First-principles data

monoclinic C14H12O10Pb2S2 in P2_1/c, #14
functional: HSE
calculated band gap E_g: 3.8 eV

YIn3Te4 in R-3m
functional: HSE
calculated band gap E_g: 0.0 eV

tetragonal Zr2Pd9Ge in P4/mmm, #123
functional: r²SCAN
calculated band gap E_g: 0.0 eV

orthorhombic C2H5Li2NO6S in Pna2_1, #33
functional: r2SCAN+rVV10
calculated band gap E_g: 5.9 eV

tetragonal Sc2SnO2 in I4/mmm, #139
functional: HSE
calculated band gap E_g: 0.0 eV

orthorhombic Lu2CoB6 in Pbam, #55
functional: r²SCAN
calculated band gap E_g: 0.0 eV

orthorhombic HoCoSi in Pnma, #62
functional: r²SCAN
remark: 4f levels left out
calculated band gap E_g: 0.0 eV

tetragonal CePd2Si2 in I4/mmm, #139
functional: HSE
calculated band gap E_g: 0.0 eV
experiment: band gap = 0 eV (a metal, no gap)

AmCl4 in P-1
functional: HSE
calculated band gap E_g: 2.7 eV

monoclinic Ca2PtZn in P2_1/m, #11
functional: r²SCAN
calculated band gap E_g: 0.0 eV

triclinic Rb4(O2)3 in P1, #1
functional: r²SCAN
calculated band gap E_g: 0.0 eV

monoclinic Pb2PaMoO6 in C2/m, #12
functional: HSE
calculated band gap E_g: 1.1 eV

monoclinic LaV3O9 in P2_1/m, #11
functional: GW (G0W0 from r2SCAN)
calculated band gap E_g: 4.7 eV

hexagonal Ta2NiGa3 in P6_3/mmc, #194
functional: r²SCAN
calculated band gap E_g: 0.0 eV

RbNaY2F8 in Pmmm
functional: HSE
calculated band gap E_g: 8.6 eV

tetragonal Ti4MoGa3 in I4/mmm, #139
functional: r²SCAN
calculated band gap E_g: 0.0 eV

trigonal KTlIrF6 in P-31c, #163
functional: HSE
calculated band gap E_g: 2.1 eV

cubic HfCoPtZn in F-43m, #216
functional: r²SCAN
calculated band gap E_g: 0.0 eV

orthorhombic LiPdGeO4 in Imma, #74
functional: r²SCAN
calculated band gap E_g: 0.5 eV

cubic Cs2HgCoCl6 in Fm-3m, #225
functional: HSE
calculated band gap E_g: 1.9 eV

orthorhombic ZrPtAu in Cmcm, #63
functional: r²SCAN
calculated band gap E_g: 0.0 eV

CrCmPoO6 in P-31c
functional: HSE
calculated band gap E_g: 1.7 eV

monoclinic Na3Ti2VTe6 in C2/m, #12
functional: r2SCAN+rVV10
calculated band gap E_g: 0.2 eV

orthorhombic FrNiPdF5 in Imma, #74
functional: HSE
calculated band gap E_g: 3.1 eV